Comparing methods with experiment: plasma energy

B1 TaC. Calculations give 8.245 eV with LDA, 8.44 eV with r2SCAN and 8.293 eV with PBEsol. In the lab it is 7.9 eV (fit to optical phase data).

CrFeAs (P-62m). Calculations give 1.96 eV with r2SCAN. Measurements give 0.879 eV (along c, 6 K, reflectance) and 1.46 eV (in the basal plane, 6 K, reflectance).

collapsed tetragonal CaFe2As2 (I4/mmm). Calculations give 3.187 eV with PBEsol. Measurements give 1.86 eV (single crystal, in the basal plane, 300 K, ab-plane reflectance).

LuB12 (Fm-3m). Calculations give 5.42 eV with r2SCAN, from the Fermi surface and 5.42 eV with r2SCAN. In the lab it is 4.9 eV (fit to optical spectra).

delafossite CoPdO2 (R-3m). Calculations give 3.87 eV with r2SCAN+U, 3.57 eV with PBEsol and 3.775 eV with r2SCAN. In the lab it is 4.13 eV (in the basal plane, Drude-Lorentz fit to infrared conductivity), 0.285 eV (single crystal, along c, 295 K, polarized reflectance) and 4.09 eV (single crystal, in the basal plane, Drude fit to the optical conductivity).

YB6 (Pm-3m). Calculations give 5.87 eV with r2SCAN, from the optical spectrum, 5.9 eV with r2SCAN, from the Fermi surface and 5.88 eV with r2SCAN. Experiment gives 5.2 eV (by optical spectroscopy, on a single crystal).